DFT results

PET-OMat-S (machine-learned potential) run on ZnN2H4Te [P21, monoclinic], neutral H monovacancy (site 3 of 4), 32-atom supercell, elemental reference states finished: defect formation energy = 1.77 eV
HSE06 run on AgAl6 [R-3m], neutral Al interstitial, 28-atom cell, Ag-rich (remark: doubtful: it includes the strain energy of another functional's geometry) finished: defect formation energy = 3.96 eV
HSE06 run on NiCuSbS3 [P212121, orthorhombic] finished: theoretical bandgap = 1.70 eV
MS-B86bl run on Ga2IrHf5 [Fmmm, orthorhombic] finished: N(E) within ~0.4 eV of E_F = 1.000 states/eV per atom
r²SCAN run on Ag3SiTe4 [I-42m, tetragonal], substitutional Al impurity at the Si site, 1-in-5 replacement finished: lattice parameter a = 6.241 Å, lattice parameter c = 12.57 Å, average bond length at the dopant site (4 nearest neighbors) = 2.626 Å, ΔV/V (per-atom volumes) = 0.230 %
PBEsol run on ZnAt2 [I-42d, tetragonal], neutral O interstitial, Zn-rich limit, 30-atom supercell finished: defect formation energy = -0.22 eV
LDA run on AlGaAsSb [R3m, rhombohedral] finished: theoretical E_gap (HOMO-LUMO) = 0.000 eV
PET-MAD-S 1.6 (machine-learned potential) run on Ca2TeF2 [Fmmm, orthorhombic] finished: volume = 19.6 Å3/atom
PBE0 run on PtTe2 [Pa-3] (remark: doubtful) finished: theoretical maximum gap around the Fermi energy = 0.631 eV, theoretical E_gap (HOMO-LUMO) = 0.631 eV; vs measured: PtTe2 (1T monolayer, P-3m1): band gap 0.51 eV (monolayer, film, scanning tunneling spectroscopy)
r²SCAN run on NbZrCN [P3m1, trigonal] finished: N(E) within ~0.4 eV of E_F = 0.203 states/eV per atom
LDA run on AlIrTaLi [F-43m, cubic], neutral Ta-on-Li antisite defect, 32-atom supercell, elemental reference states (remark: doubtful: it includes the strain energy of another functional's geometry) finished: defect formation energy = 2.09 eV
HSE06 run on Ir2Y2O7 [Fd-3m, cubic] finished: theoretical bandgap = 0.00 eV; vs measured: band gap 0.4 eV (optical conductivity at low temperature)
HSE06 run on Ga3Ru2Ca [Cmcm, orthorhombic], (110)-oriented surface, 18.1 Å slab finished: WF = 3.81 eV
PBEsol+SOC run on NpOSe [P4/nmm, tetragonal] (remark: doubtful) finished: N(E) within ~0.2 eV of E_F = 1.491 states/eV per atom
PBEsol run on AuRa2O3 [Immm, orthorhombic], (100)-oriented surface, 7.7 Å slab finished: surface energy σ = 0.76 J m⁻²
HSE06+D3 run on TiZrHf2Se8 [P2, monoclinic], atomically thin sheet, 2-layer-thick film finished: VBM depth below vacuum = 5.93 eV